DFT results

| Formula | Symmetry | Case | Functional | Result | experimental value |
|---|---|---|---|---|---|
| Ag3AsO3 | R3c | -0.75% biaxial strain in the (0001) plane | DFT-HSE06 | calculated lowest direct bandgap 3.156 eV | - |
| Ca2Al2O5 | Ima2 | at 4 GPa | DFT-HSE06 | calculated lowest direct bandgap 5.428 eV | - |
| Ti2PtNiSi2 | R3m | +2.4% uniaxial strain along [11-20] | DFT-HSE06 | calculated lowest direct bandgap 1.742 eV | - |
| Li2ZnTi3O8 | P213 | +1.6% biaxial strain in the (001) plane, other dimensions held | r2SCAN50 | calculated lowest direct bandgap 8.456 eV | - |
| LiLuNiSi | F-43m | - | LAK | calculated lowest direct bandgap 1.069 eV | - |
| Ca5MgTe5S | Cm | -0.75% biaxial strain in the (100) plane | HSE12 | calculated lowest direct bandgap 3.174 eV | - |
| GaAl2As3 | P3m1, No. 156 | +1.2% isotropic strain within the (0001) plane | TPSSh | calculated lowest direct bandgap 1.744 eV | - |
| Pb4Ga4GeS12 | P-421c, No. 114 | - | DFT-HSE06 | calculated lowest direct bandgap 3.347 eV | band gap 2.28 eV (optical absorption edge) |
| dolomite-type MgCdC2O6 | - | -4.5% axial strain along [11-20] at fixed cross-section | DFT-PBEsol | calculated lowest direct bandgap 4.726 eV | - |
| monoclinic benzene (C6H6) | P21/c | - | r2SCAN+D3(BJ)-ATM | calculated lowest direct bandgap 4.635 eV | - |
| B2Al5P7 | R3m, No. 160 | - | DFT-HSE06 | calculated lowest direct bandgap 2.052 eV | - |
| GeTiO3 | Pm-3m, No. 221 | - | AM05 | calculated lowest direct bandgap 2.116 eV | - |
| CsNa2SbSe4 | I-42m, No. 121 | - | DD-r2SCANH | calculated lowest direct bandgap 3.451 eV | - |
| Ag2HfS2Se | C2/m, No. 12 | uniaxial strain ∥ [010]: +1% | mTASK | calculated lowest direct bandgap 2.093 eV | - |
| Lu2Se3 | R-3 | on the lattice of Sc2Se3 | DFT-HSE06 | calculated lowest direct bandgap 2.635 eV | - |
| YTaN2O | P4mm, No. 99 | under an applied pressure of 10 GPa | DFT-HSE06 | calculated lowest direct bandgap 2.196 eV; hole effective mass (harmonic mean over directions) 0.438 m_0; Hill shear modulus 71.96 GPa; Hill Young's modulus E_H 192.9 GPa; elastic constant C11 358.1 GPa; elastic constant C12 159.8 GPa | YTaN2O (alloy, Pnma) at ambient pressure: band gap 2.1 eV (diffuse reflectance) |
| KBiHfTiO6 | F-43m | - | DD-r2SCANH | calculated lowest direct bandgap 2.683 eV | - |
| AlS | P63/mmc, No. 194 | - | HSE06+D3(BJ) | calculated lowest direct bandgap 3.209 eV; hole effective mass (harmonic mean over directions) 0.606 m_0 | - |
| COSe | R3m, No. 160 | under an applied pressure of 1 GPa | TASK | calculated lowest direct bandgap 5.096 eV | - |
| Sc2O3 | P-3m1 | - | GW (G0W0 from PBE) | calculated lowest direct bandgap 5.728 eV | Sc2O3 (bixbyite, Ia-3): band gap 6.3 eV |
| C4H5N3O2 | P1, No. 1 | uniaxial strain ∥ [100]: +1.5% | HSE06+D3 | calculated lowest direct bandgap 3.364 eV; hole effective mass (harmonic mean over directions) 1.574 m_0 | - |
| InGa7Se5S3 | P3m1 | -3% biaxial strain in the (0001) plane | HSE06+D3 | calculated lowest direct bandgap 2.690 eV; E_strain 18.77 meV per atom; average in-plane stress (tensile positive) -4.141 GPa | - |
| Mg2GeS4 | P-3m1, No. 164 | - | DD-RSH-CAM | calculated lowest direct bandgap 3.377 eV | - |
| CuZnGaSe3 | Cm | - | r2SCANh | calculated lowest direct bandgap 0.322 eV | - |
| MgHgGe2P4 | I-4, No. 82 | uniaxial strain ∥ [001]: +2.4% | DFT-HSE06 | calculated lowest direct bandgap 1.892 eV; optical transition energy (median) 4.757 eV; E_strain 2.443 meV per atom; axial stress under uniaxial loading (tensile positive) 1.563 GPa | - |
| SnSeS | P-4m2 | - | SOGGA11-X | calculated lowest direct bandgap 2.878 eV | - |
| C12H10Cl2CdN2O4 | P-1, No. 2 | - | DFT (LDA) | calculated lowest direct bandgap 2.265 eV | - |
| Sr2OTe | P4/nmm, No. 129 | - | MGGAC | calculated lowest direct bandgap 2.762 eV | - |
| KLiZn3O4 | Cm, No. 8 | - | DFT-HSE06 | calculated lowest direct bandgap 3.329 eV | - |
| Y3NbO7 | Cmcm, No. 63 | +2.4% biaxial strain in (001), no Poisson relaxation | PBE0 | calculated lowest direct bandgap 5.369 eV | - |
| Cs2UO2Cl4 | C2/m, No. 12 | +3% isotropic strain within the (010) plane | M05 | calculated lowest direct bandgap 5.061 eV | - |
| HfSnPtS6 | P3m1, No. 156 | - | SCAN+rVV10 | calculated lowest direct bandgap 1.687 eV | - |